DFT results

r2SCAN+rVV10 gives a sheet of MoReS3Se (space group Pm) (2 layers) a theoretical band gap of 0.00 eV. PBE0@PBE gives KO4I (space group I4_1/a) a theoretical band gap of 5.21 eV. HSE06@PBE predicts that a nanosheet of CdI2-type MgBr2 (layer number N = 1) has a theoretical band gap of 6.03 eV. As measured, bulk MgBr2 (P-3m1) has a band gap of 8.2 eV. DFT (PBE) gives the (010) surface of AuAlAsBr (space group Cc) (9.1 Å film) a theoretical band gap of 1.73 eV. HSE06@PBE gives AlTaO4(010) surface (space group C2/c) (5.0 Å thin film) a theoretical band gap of 4.84 eV. PBEsol+D3(BJ) predicts that perovskite MgGeO3(100) surface (space group Pnma) (7.7 Å thin film) has a theoretical band gap of 1.94 eV. As measured, bulk MgGeO3 (Pbca) has an optical gap of 5.68 eV (polycrystal, 295 K, diffuse reflectance). DFT-LDA predicts that a sheet of WS2 has a theoretical band gap of 1.93 eV. HSEsol gives Hg2Zn3S5(11-20) surface (space group R3m) (7.8 Å thin film) a theoretical band gap of 2.40 eV.